Calculated properties

HCrO2 (I4/m, #87) by r2SCAN -> mean atomic volume 9.9 Å3/atom; vs experiment: HCrO2 (Pmn21): volume = 7.82 Å³/atom (diffraction)
GaB3N3P (Pmm2, #25) by r2SCAN+D3(BJ) -> mean atomic volume 11.7 Å3/atom
AuInS2 (P3m1, #156) by PBEsol -> mean atomic volume 24.2 Å3/atom
Al5P4As (I-4, #82) by HSE06@PBE -> calculated direct gap Eg,dir 2.669 eV
Ta3SiC4 (P-43m, #215) by PBEsol -> mean atomic volume 13.0 Å3/atom
SnGeSi8 (R3m, #160), +0.75% biaxial strain in the (0001) plane by PBEsol -> mean atomic volume 21.9 Å3/atom
Ni6TlAlN2 (P4/mmm, #123), +1.5% biaxial strain in the (001) plane by PBEsol -> unit-cell parameter a 3.839 Å, c-axis length 7.496 Å, ρ 9.192 g/cc, mean nearest-neighbour distance 2.048 Å, smallest first-neighbour distance of aluminum 2.572 Å, d_max from Al to its first coordination shell 2.715 Å
bunsenite (NiO), +1.6% biaxial strain in the (110) plane, other dimensions held by PBEsol (remark: not the ground state) -> net magnetic moment μ 0.85 μB/atom
MgCdZn2O4 (P3m1, #156), -1.5% biaxial strain in the (0001) plane by PBEsol -> unit-cell parameter a 3.266 Å, c-axis length 10.98 Å, ρ 5.427 g/cc, mean nearest-neighbour distance 1.984 Å, smallest first-neighbour distance of cadmium 2.145 Å, d_max from Cd to its first coordination shell 2.201 Å
SnCd3Se2Te2 (C2/m) by r2SCAN (remark: doubtful) -> D(E) averaged from about 0.2 eV below to about 0.2 eV above EF 0.097 states/eV per atom
Na5LiS6 (Amm2, #38) by PBEsol -> ΔHf -0.85 eV atom⁻¹
SiGe (R3, #146) by Tersoff (force field) -> mean atomic volume 21.3 Å3/atom
Sr2ZrSnO6 (Fm-3m) by HSE06+D3(BJ) -> calculated band-gap energy 5.90 eV
Mo3CrCN3 (Pm, #6) by PBEsol -> smallest first-neighbour distance of molybdenum 2.095 Å, d_max from Mo to its first coordination shell 2.181 Å
TaRuCoAl (P4mm), +1.5% biaxial strain in the (001) plane, other dimensions held by PBEsol -> wavenumber of the lowest-lying optical phonon at the Brillouin zone centre (negative if imaginary) 133.1 cm^-1
TaNbC2 (P4/mmm), on the lattice of TaNbN2 by TPSS -> D(E) averaged from about 0.2 eV below to about 0.2 eV above EF 0.316 states/eV per atom